NiCoGeSi(010) slab (No. 11), 4.9 Å film; RPBE (remark: doubtful: it includes the strain energy of another functional's geometry); surface energy 1.7 J/m²
AgTi2 (No. 139); LDA; volume 16 Å³ per atom
MnRuLa2Si2 (No. 115); PBEsol; magnetic moment 0.4 μB per atom
Nb3Ga3N8 (No. 6); SevenNet-l3i5 (machine-learned potential); volume 14 Å³ per atom
Bi3SbSeS2Te3 (Cm); PET-MAD-S 1.6+D3(BJ) (machine-learned potential); volume 31 Å³ per atom
NiFeTe2(11-20) slab (No. 164), 3.9 Å film; PBEsol (remark: doubtful); mean distance to the nearest neighbour 2.476 Å; distance between the film's outermost nuclei 2.562 Å; shortest distance between two atoms 2.467 Å
FeNiB (Fmmm), (110) surface, 5.3 Å film; PBEsol; density of states within about 0.2 eV of the Fermi level 0.766 states/eV per atom; spin polarisation near the Fermi level -35.37 %; largest spin moment on one atom 2.714 μB
MoS2, 2D sheet; RPBE; ionization energy 5.9 eV
ordered Zr0.5Ti0.5O2(100) slab (No. 31), 7.8 Å film; PW91; calculated band gap 3.9 eV; vs measured: bulk Zr0.5Ti0.5O2 (alloy, Pbcn): band gap = 3.65 eV (diffuse reflectance at room temperature)
TiZr2N3 (No. 139); PBE; volume 11 Å³ per atom
PdHf2 (Fm-3m), neutral O interstitial, 24-atom cell, Hf-rich; MACE-MPA-0 (machine-learned potential); formation energy -3.6 eV
MnHgSe2 (Cm); PBE; calculated gap between filled and empty levels 0.107 eV
CaBaHf2O6 (Amm2); r2SCAN; lattice constant a 4.109 Å; lattice constant b 8.139 Å; lattice constant c 8.313 Å; density 7.531 g/cm³; mean distance to the nearest neighbour 2.152 Å; mean distance from Hf to its 6 nearest neighbours 2.075 Å
NaPO2 (Imm2); PBEsol; mean electronic relative permittivity 3.123; long-wavelength refractive index (mean over directions) 1.767
Hg3CdS2Te2 (No. 35); LDA; bulk modulus 54 GPa
MoHfN2 (No. 187), V_N^{0} defect (next to 3 Hf and 2 Mo), 32-atom cell, from the pure elements; LDA (remark: doubtful: it includes the strain energy of another functional's geometry); formation energy 3.2 eV
ZnGaInO4(11-20) slab (No. 160), 5.0 Å film; r2SCAN+rVV10; electron affinity 4.4 eV
VTaC2 (No. 25); r2SCAN; density of states within about 0.4 eV of the Fermi level 0.379 states/eV per atom; spin polarisation near the Fermi level 5.39 %; largest spin moment on one atom 0.856 μB
baddeleyite (ZrO2); HSE06@PBE; calculated band gap 5.6 eV; vs measured: band gap = 5.5 eV
ordered Sn0.5Ge0.5Se2, 2D sheet; PBE; electron affinity 5.4 eV
rhombohedral BN, 2D sheet, 1 layer; r2SCAN+rVV10; calculated smallest direct gap 5.395 eV; vs measured: BN (hexagonal layered, P63/mmc): smallest direct gap = 6.36 eV (film, 300 K, photocurrent excitation spectroscopy)
α-GaN, V_N^{0} defect, 36-atom cell, N-rich; SevenNet-l3i5 (machine-learned potential); formation energy 4.7 eV
α-GeS, 2D sheet, 2 layers; r2SCAN; ionization energy 5.1 eV; vs measured: GeS (orthorhombic layered, Pnma): ionisation energy = 5.74 eV (XPS)
Pd2LiBi (Fm-3m), (110) surface, 4.6 Å film; PBEsol; mean distance to the nearest neighbour 2.623 Å; distance between the film's outermost nuclei 2.750 Å; shortest distance between two atoms 2.582 Å